Calculated properties

crystal	symmetry	system	measured	method	remark	result
HfGe2	Cmcm	-	volume = 18.03 Å³/atom (diffraction)	r²SCAN	-	mean atomic volume 17.7 Å3/atom
monoclinic InTaS2Se2(001)	#14	12.7 Å slab	-	rev-vdW-DF2	-	electron affinity 5.66 eV
orthorhombic NbWMo2	#35	-	-	r2SCAN+rVV10	-	mean atomic volume 16.1 Å3/atom
B1 LiH(110)	-	8.5 Å slab	-	HSE	-	ionization potential (IP) 5.06 eV
TaC	I4/mmm	N substituting for C, under -1.6% of biaxial strain in the (001) plane, 1 in 16	-	GGA-PBE	-	lattice parameter a 3.116 Å; c 4.491 Å; average distance from the dopant site to its 6 nearest neighbors 2.277 Å; relative change in mean atomic volume -0.041 %
rhombohedral Y2GaInN4	#166	neutral In-on-Ga antisite (In_Ga), 32-atom supercell, elemental reference states	-	r2SCAN+D3(BJ)	doubtful: it includes the strain energy of another functional's geometry	formation energy 0.06 eV
In3GaSe4	-	sheet	-	AM05	doubtful	ionization potential (IP) 5.91 eV
NaAsF6	-	(001) film, about 8 Å thick (on the ordered crystal's own axes), with Cl for the outermost F	-	DFT-LDA	-	calculated VBM–CBM gap 3.47 eV
rhombohedral Cu3TaSe3S	#160	-	-	PET-OMat-S (machine-learned potential)	-	mean atomic volume 22.7 Å3/atom
fluorite-type PtGa2(110)	#225	4.2 Å slab	-	GGA-PBE	doubtful: it includes the strain energy of another functional's geometry	surface formation energy 0.93 J m⁻²
monoclinic Cu2Zn(100)	#12	3.9 Å slab	-	PET-MAD-S 1.6 (machine-learned potential)	-	surface formation energy 1.60 J m⁻²
cubic CdF2	-	neutral Cu interstitial (Cu_i), supercell size: 24 atoms, chemical potential limit: F-rich	-	WC	doubtful: it includes the strain energy of another functional's geometry	formation energy 2.58 eV